{"compound": "trigonal W2Mo2S3Se5", "space_group": "#156", "system": "2 GPa", "method": "PBE+D3(BJ)", "remark": "without LO-TO splitting", "ω_max(Γ) [cm⁻¹]": 441}
{"compound": "InGa2AlSb4", "space_group": "Pmm2", "system": "-2.4% biaxial strain in the (001) plane", "method": "r²SCAN", "mean atomic volume [Å³/atom]": 29.7}
{"compound": "CuAu-ordered Ga2SbAs", "space_group": "P-4m2", "system": "+2.25% biaxial strain in the (100) plane, other dimensions held", "method": "r²SCAN", "remark": "without LO-TO splitting", "ω_max(Γ) [cm⁻¹]": 232}
{"compound": "trigonal Mg4Se3Te", "space_group": "#156", "method": "PET-MAD-S 1.6 (machine-learned potential)", "remark": "without LO-TO splitting", "ω_max(Γ) [cm⁻¹]": 321}
{"compound": "orthorhombic gallium aluminum antimonide Ga2Al3Sb5", "space_group": "#44", "system": "-1.5% isotropic strain within the (100) plane", "method": "rSCAN", "calculated lowest direct band-gap energy E_dir [eV]": 1.183}
{"compound": "VTa2NbS8", "space_group": "Pmmm", "system": "-3% biaxial strain in the (001) plane, other dimensions held", "method": "r²SCAN", "calculated band-gap energy [eV]": 0.00}
{"compound": "pyrochlore Y2Mn2O7", "system": "-0.75% [001] uniaxial strain", "method": "GGA-PBEsol", "CBM effective mass [m_0]": 1.11}
{"compound": "orthorhombic Ga4P3As", "space_group": "#38", "method": "GGA-PBEsol", "aggregate shear-wave velocity VS [km/s]": 3.358, "ΘD (elastic) [K]": 403.8}
{"compound": "monoclinic HZO", "space_group": "#7", "method": "GGA-PBEsol", "average Zr-site bond length (5 nearest neighbors) [Å]": 2.115}
{"compound": "wurtzite SiGe", "space_group": "P63mc", "method": "optB88-vdW", "K0 [GPa]": 71}
{"compound": "orthorhombic BeBrCl", "space_group": "#46", "system": "-1% [001] uniaxial strain", "method": "PBE+D3(BJ)", "CBM effective mass [m_0]": 0.45}
{"compound": "rhombohedral NaAuC2N2", "space_group": "#148", "system": "10 GPa", "method": "r2SCAN+rVV10", "mean atomic volume [Å³/atom]": 13.4}
{"compound": "rhombohedral BaTiO3", "space_group": "R3m", "system": "-1.2% biaxial strain in the (0001) plane", "experimental value": "unstrained BaTiO3 (tetragonal, P4mm): band gap = 3.3 eV", "method": "r2SCANh", "calculated band-gap energy [eV]": 3.69}
{"compound": "orthorhombic NiPt3Pd2Au2 intermetallic", "space_group": "#42", "method": "MACE-MPA-0 (machine-learned potential)", "mean atomic volume [Å³/atom]": 15.7}
{"compound": "CaB6", "space_group": "Pm-3m", "system": "on the lattice of LaB6", "experimental value": "unstrained CaB6 (CaB6 type, Pm-3m): Young's modulus = 452 GPa", "method": "r²SCAN", "shear modulus (VRH average) [GPa]": 90.46, "VRH-averaged elastic modulus E [GPa]": 225.6, "C11 [GPa]": 438.4, "C12 [GPa]": 3.61, "C44 [GPa]": 45.55, "ν_VRH": 0.247}
{"compound": "tetragonal cesium lead tin chloride Cs2PbSnCl6", "space_group": "#83", "method": "HSE06@PBE", "calculated lowest direct band-gap energy E_dir [eV]": 1.946}
{"compound": "Na2O", "space_group": "Pn-3m", "system": "at 2 GPa", "experimental value": "Na2O (Fm-3m) at ambient pressure: volume = 14.25 Å³/atom (diffraction)", "method": "r²SCAN", "mean atomic volume [Å³/atom]": 19.6}
{"compound": "monoclinic yttrium indium aluminum nitride YInAl2N4", "space_group": "#12", "method": "PET-OMAD-S (machine-learned potential)", "remark": "without LO-TO splitting", "ω_max(Γ) [cm⁻¹]": 644}
{"compound": "trigonal MgCd2Se2Te", "space_group": "#156", "method": "GLLB-SC", "calculated lowest direct band-gap energy E_dir [eV]": 1.567}
{"compound": "orthorhombic tungsten molybdenum oxide WMoO6", "space_group": "#35", "system": "-1.5% [001] uniaxial strain", "method": "r²SCAN", "strain energy per atom [meV atom⁻¹]": 0.973, "axial stress under uniaxial loading (tensile positive) [GPa]": -1.241}
{"compound": "rhombohedral Ni3Cu3Sn2 intermetallic", "space_group": "#166", "method": "PET-OMat-S (machine-learned potential)", "remark": "without LO-TO splitting", "ω_max(Γ) [cm⁻¹]": 215}
{"compound": "TiNb5CN5", "space_group": "P4mm", "method": "PET-OMat-S (machine-learned potential)", "E_f [eV atom⁻¹]": -1.01}
{"compound": "hexagonal boron phosphide", "space_group": "#187", "system": "initial symmetry P-6m2", "method": "r2SCAN+rVV10", "total energy per atom referenced to the wurtzite (B4) structure [meV atom⁻¹]": 410.1}
{"compound": "Al2SeS", "space_group": "P-6m2", "method": "PET-OMat-S+D3(BJ) (machine-learned potential)", "shear modulus (VRH average) [GPa]": 18.29, "VRH-averaged elastic modulus E [GPa]": 46.01, "C11 [GPa]": 97.38, "C12 [GPa]": 30.17, "C13 [GPa]": 11.29, "C33 [GPa]": 32.57}
{"compound": "cubic Li3Hg intermetallic", "space_group": "#225", "method": "GGA-PBEsol", "K0 [GPa]": 28}
{"compound": "matlockite-type SrFBr", "space_group": "P4/nmm", "system": "-3% uniaxial strain along [110]", "method": "r²SCAN", "CBM effective mass [m_0]": 0.53}
{"compound": "trigonal Hg2SSe", "space_group": "#156", "method": "GGA-PBE", "remark": "doubtful", "E_f [eV atom⁻¹]": -0.21}
{"compound": "molybdenum ditelluride", "system": "nanosheet", "method": "GGA-PBE", "conduction band minimum below the vacuum level [eV]": 3.80}
{"compound": "BaNaAl8", "space_group": "Cmmm", "method": "GGA-PBE", "calculated band-gap energy [eV]": 0.00}
{"compound": "orthorhombic Al2Ga2PSb3", "space_group": "#38", "system": "1.5 GPa", "method": "HSE06@PBE", "remark": "doubtful: the step to a band edge, which was taken from another method's bands, may not hold here", "calculated band-gap energy [eV]": 0.86}
{"compound": "cubic gallium(III) phosphide", "space_group": "#205", "experimental value": "GaP (cubic, F-43m): bulk modulus = 89 GPa", "method": "PET-MAD-S 1.6 (machine-learned potential)", "K0 [GPa]": 77}
{"compound": "hexagonal vanadium tungsten nitride VWN2", "space_group": "#187", "method": "GGA-PBE", "mean atomic volume [Å³/atom]": 9.5}